GaBNSb in Pmm2, no. 25 was studied in rev-vdW-DF2, where its volume equals 17 Å³ per atom.
calcite-type FeCO3 was studied in GGA-PBEsol (remark: not the ground state), where its density equals 4.077 g/cm³, its mean distance to the nearest neighbour equals 1.457 Å, its lattice constant a equals 4.671 Å, its lattice constant c equals 14.99 Å and its mean distance from the Fe site to its 6 nearest neighbours equals 2.113 Å. Experimentally, it has a density of 3.8 g/cm³ (siderite, specific gravity of mineral) and a = 4.692, c = 15.38 Å (siderite, single crystal, X-ray diffraction).
ordered Hf0.25Zr0.5Ti0.25O2 in I-42m, no. 121 (under uniaxial strain of +1.5% in the [100] direction) was studied in r²SCAN, where its lattice constant c equals 10.38 Å, its density equals 6.720 g/cm³, its mean distance to the nearest neighbour equals 1.985 Å, its shortest distance from Zr to its first shell of neighbours equals 2.056 Å, its longest distance from Zr to its first shell of neighbours equals 2.066 Å and its mean transverse strain equals -0.380 %.
MgZn2O3 in P63mc (at 12 GPa) was studied in HSE06@PBE, where its calculated smallest direct gap equals 3.424 eV. As measured, MgZn2O3 (alloy, P63mc) has a band gap of 3.99 eV (film, optical transmission).
Within r²SCAN, NbN in Fm-3m, no. 225 is found to have a volume of 11 Å³ per atom. Experiment gives it a volume of 10.47 Å³/atom (diffraction).
Ti6GaBSb in P-6, no. 174 (P = 8 GPa) was studied in GGA-PBE, where its calculated band gap equals 0.0 eV.
Within PBE0@PBE, CsTlP2S6 in Imm2, no. 44 ((100) in-plane biaxial strain of +2.4%) is found to have a calculated band gap of 3.6 eV.
ordered PbZr0.5Ti0.5O3 in Fm-3m, no. 225 was studied in r²SCAN (remark: doubtful: it includes the strain energy of another functional's geometry), where its formation energy equals -2.7 eV per atom.
MgZnCl4 in P-4m2 (+2% uniaxial strain along [110], other dimensions held) was studied in LAK, where its electron effective mass equals 0.45 electron masses.
Within HSE06@PBE, polar orthorhombic ZrO2 ((100) biaxial strain, ε_∥ = +3%, ε_⊥ = 0) is found to have a calculated smallest direct gap of 5.843 eV. As measured, unstrained ZrO2 (monoclinic, P21/c) has a smallest direct gap of 5.3 eV (electron energy loss spectroscopy).
Within GGA-PBE, RhCuAl3 in P-3m1, no. 164 is found to have a density of 5.330 g/cm³, a mean distance to the nearest neighbour of 2.494 Å, a lattice constant a of 4.168 Å, a lattice constant c of 10.25 Å and a mean distance from the Rh site to its 11 nearest neighbours of 2.635 Å.
Within PET-OMat-S (machine-learned potential), ordered Mg0.25Cd0.5Zn0.25Se in I-4, no. 82 is found to have a shear modulus (Hill average) of 18.47 GPa, a Young's modulus (Hill average) of 48.96 GPa, an elastic constant C11 of 61.78 GPa, an elastic constant C12 of 39.34 GPa, an elastic constant C13 of 39.10 GPa and an elastic constant C33 of 61.90 GPa.